Computed values

With GGA-PBEsol, we obtain for a sheet of Sn2Ge2Se5S3 a formation energy from the elements of -0.25 eV/atom.
With GGA-PBEsol, we obtain for LuGaAl2O6 in R3 (remark: doubtful: it includes the strain energy of another functional's geometry) a formation energy from the elements of -2.82 eV/atom.
Calculations on In2Ga3As5 in R3m with GGA-PBEsol yield a formation energy from the elements of -0.24 eV/atom.
With revPBE, we obtain for Li3TlSe3 in Pm-3m a formation energy from the elements of -0.72 eV/atom.
With GGA-PBE, we obtain for BaSrTi2O6 in R3m a formation energy from the elements of -3.14 eV/atom.
With GGA-PBEsol, we obtain for Si3Sn2Ge in Cm a formation energy from the elements of 0.09 eV/atom.
Calculations on TiCrSe2 in P-3m1 with GGA-PBE (remark: doubtful: it includes the strain energy of another functional's geometry) yield a formation energy from the elements of -0.65 eV/atom.
Calculations on Rh3Se8 in R-3 with r²SCAN (remark: doubtful: it includes the strain energy of another functional's geometry) yield a formation energy from the elements of -0.43 eV/atom.
Calculations on Na2ClF in P4/mmm with SevenNet-0 (machine-learned potential) yield a formation energy from the elements of -2.18 eV/atom.
Calculations on AlIn3Sb3N in R3m with rev-vdW-DF2 yield a formation energy from the elements of 0.02 eV/atom.
With GGA-PBE, we obtain for WMoB4 in R3m a formation energy from the elements of -0.41 eV/atom.
Calculations on Cd2Zn8S8TeSe in Pm with PET-MAD-S 1.6 (machine-learned potential) yield a formation energy from the elements of -0.89 eV/atom.
With rSCAN, we obtain for Be3Y2As4 in P-6m2 a formation energy from the elements of -0.69 eV/atom.
Calculations on GaB3P4 in P-43m with r²SCAN yield a formation energy from the elements of -0.25 eV/atom.
With GGA-PBEsol, we obtain for In2AlGaO6 in R3 a formation energy from the elements of -2.05 eV/atom.
With GGA-PBE, we obtain for Sn3Ge3Se3TeS2 in Amm2 (remark: doubtful: it includes the strain energy of another functional's geometry) a formation energy from the elements of -0.28 eV/atom.
With RPBE, we obtain for MgCd3O4 in P-43m a formation energy from the elements of -1.30 eV/atom.
With GGA-PBE, we obtain for NaLiBa2Pd2H6 in P-3m1 a formation energy from the elements of -0.43 eV/atom.
With GGA-PBE, we obtain for rutile MgF2 in P42/mnm a formation energy from the elements of -3.55 eV/atom. In the lab, it shows a formation enthalpy of -1124.2 kJ/mol, or -3.8839 eV/atom (sellaite, 298.15 K).
Calculations on ScZnAlO4 in R3m with LDA yield a formation energy from the elements of -3.13 eV/atom.
Calculations on La3LuO4Cl4 in I4mm with SevenNet-l3i5 (machine-learned potential) yield a formation energy from the elements of -3.15 eV/atom.
With MACE-MPA-0+D3(BJ) (machine-learned potential), we obtain for a 2D slab of NiTiCl6 in R3 (layer number N = 1) a formation energy from the elements of -1.33 eV/atom.
With LDA, we obtain for spinel zinc indate (remark: doubtful: it includes the strain energy of another functional's geometry) a formation energy from the elements of -1.82 eV/atom.
Calculations on Ta3SiGe4 in P-43m with PET-OMat-S (machine-learned potential) yield a formation energy from the elements of 0.86 eV/atom.
With MACE-MPA-0 (machine-learned potential), we obtain for Ba2Ag4HfZrO8 in P-1 a formation energy from the elements of -2.11 eV/atom.
With PBEsol+D3(BJ), we obtain for GaBAl6N8 in Pm (remark: doubtful: it includes the strain energy of another functional's geometry) a formation energy from the elements of -1.25 eV/atom.
With GGA-PBE, we obtain for In4GaSb5 in Imm2 (remark: doubtful: it includes the strain energy of another functional's geometry) a formation energy from the elements of -0.11 eV/atom.
Calculations on In2GaAsSb2 in Imm2 with r²SCAN (remark: doubtful: it includes the strain energy of another functional's geometry) yield a formation energy from the elements of -0.25 eV/atom.
With GGA-PBEsol, we obtain for rocksalt zirconium nitride a formation energy from the elements of -1.93 eV/atom. Experimentally, it has a formation enthalpy of -372 kJ/mol (298 K).
With GGA-PBEsol, we obtain for MgCo6Si4Ge2 in P3m1 a formation energy from the elements of -0.48 eV/atom.
Calculations on Ga2Al3Sb5 in Cm with LDA (remark: doubtful: it includes the strain energy of another functional's geometry) yield a formation energy from the elements of -0.17 eV/atom.
Calculations on Fe2SeTe in P-6m2 with PW91 (remark: doubtful: it includes the strain energy of another functional's geometry) yield a formation energy from the elements of 0.20 eV/atom.